Computed values

Formula  Space group  Theory  Cell volume per atom [Å^3/atom]  experiment
L10 FePt  P4/mmm  DFT-LDA  13  volume 13.80 Å³/atom (diffraction)
B11 AuTi  -  PET-MAD (a learned potential that was trained on r2SCAN), at its own relaxed structure and not DFT's  17  AuTi (Pm-3m): volume 17.23 Å³/atom (diffraction)
OsGe2  C2/m, monoclinic  optB88-vdW  16  -
CuCdSe2O6  P2_1/c, monoclinic  DFT (PBE)  16  volume 14.13 Å³/atom (293 K, diffraction)
Ga2Au  Fm-3m, cubic  BEEF-vdW  21  volume 18.57 Å³/atom (diffraction)
spinel Cr2CdSe4  Fd-3m, cubic  PBEsol, at 300 K with vibrations, on the crystal relaxed again in that  22  volume 22.12 Å³/atom (diffraction)
vacancy-ordered double perovskite SnRb2Br6  Fm-3m, cubic  revPBE+D3  34  -
Ca5B3O9F  Cm, monoclinic  B3LYP  13  volume 12.59 Å³/atom (diffraction)
HfGeO4  I4_1/a, tetragonal  HSE06+D3  10  volume 10.34 Å³/atom (diffraction)
tetragonal TiBaO3  P4mm, tetragonal  SCAN  13  volume 12.86 Å³/atom (diffraction)
NaInTe2O6  Pbca, orthorhombic  BEEF-vdW  16  volume 14.96 Å³/atom (298 K, diffraction)
body-centered tetragonal NbO2  I4_1/a, tetragonal  r2SCANh  12  volume 11.72 Å³/atom (diffraction)
zinc-blende BeS  -  PBE0  14  -
ErBiW2O9  Pnma  B3LYP  14  volume 13.79 Å³/atom (293 K, diffraction)
K3YF6  P21/c  r2SCAN+rVV10  18  -
vulcanite CuTe  Pmmn  LAK  26  volume 21.37 Å³/atom (diffraction)